| Formula | Symmetry | Case | Functional | Remark | Enthalpy of formation [eV/atom] | experiment |
|---|---|---|---|---|---|---|
| Sc4SiGe3 | Cm, #8 | - | r2SCAN | - | -0.90 | - |
| NdNi4Sn2 | I4/mcm, #140 | - | PBE | - | -0.41 | - |
| Mn2Fe5Ni | Imm2, #44 | - | MACE-MPA-0 (machine-learned potential) | - | 0.05 | - |
| BaMgZn2 | R3m, #160 | - | TM | doubtful: it includes the strain energy of another functional's geometry | -0.06 | - |
| PbGeAs2O8 | C2/m, #12 | - | r2SCAN | - | -1.51 | - |
| Ti2MoRuN4 | P-6m2, #187 | - | LAK | doubtful: it includes the strain energy of another functional's geometry | -0.72 | - |
| W2MoSe4Te2 | P-6m2, #187 | - | LDA | doubtful: it includes the strain energy of another functional's geometry | -0.46 | - |
| Pb2SeS3 | Pmc21, #26 | - | PET-OMat-S (machine-learned potential) | - | -0.31 | - |
| La3Se4 | R-3m, #166 | - | PET-MAD-S 1.6 (machine-learned potential) | doubtful: it includes the strain energy of another functional's geometry | -2.22 | La3Se4 (I-43d): formation enthalpy -1340 kJ/mol, or -1.984 eV/atom (298 K) |
| BaLaFeNbO6 | I-4 | - | SCAN+rVV10 | - | -3.06 | - |
| Ru2CoPtNi2 | P4mm, #99 | - | r2SCAN | doubtful | 0.11 | - |
| YRu3B2 | P6/mmm | - | r2SCAN | - | -0.51 | - |
| Mg3PbSe2Te2 | Fmm2, #42 | - | PET-OMat-S (machine-learned potential) | - | -0.85 | - |
| InGa2Al3N6 | P3m1, #156 | - | PBEsol | - | -0.91 | - |
| MnAu8Cu2 | C2/m, #12 | - | PET-OMat-S (machine-learned potential) | - | -0.06 | - |
| LaCoGa5 | P4/mmm, #123 | - | PBEsol | - | -0.47 | - |
| V3Cr5 | P4/mmm, #123 | - | LAK | doubtful: it includes the strain energy of another functional's geometry | 0.29 | - |
| Nb4PbC2 | R-3m, #166 | - | r2SCAN | - | -0.44 | - |
| AgNaIn2Te4 | I-4, #82 | - | HSE06 | doubtful: it includes the strain energy of another functional's geometry | -0.56 | - |
| PtFe6Ni7 | P4/mmm, #123 | - | PBEsol | - | -0.04 | - |
| SrP | C2/m, #12 | - | MS-PBEl | doubtful: it includes the strain energy of another functional's geometry | -0.90 | - |
| C4H4P8 | P21/c, #14 | - | rVV10 | - | 0.18 | - |
| NiCuAl2 | Imm2, #44 | - | MS-PBEl | - | -0.32 | - |
| YCd4 | Pmma | - | HSE06 | - | -0.25 | - |
| HfNb6P4 | P-6m2, #187 | - | r2SCAN | - | -0.89 | - |
| cubic PbZrO3 | Pm-3m | - | r2SCAN | - | -2.71 | - |
| Ru6Al5Ge | Cmmm, #65 | - | SCAN | doubtful: it includes the strain energy of another functional's geometry | -0.76 | - |
| Rh6SnPb | C2/m, #12 | C2/m order | HSE06 | doubtful: it includes the strain energy of another functional's geometry | -0.26 | - |
| Au3Cu2 | P-3m1, #164 | - | HSE06 | doubtful: it includes the strain energy of another functional's geometry | 0.05 | - |
| TaNb3Pt4Si4 | Pm, #6 | - | WC | doubtful: it includes the strain energy of another functional's geometry | -0.82 | - |
| YCoF6 | R-3 | - | WC | doubtful: it includes the strain energy of another functional's geometry | -2.86 | - |
| CdCr2VO6 | R3 | R3 order with 12% unlike pairs | r2SCAN+rVV10 | doubtful: it includes the strain energy of another functional's geometry | -2.25 | - |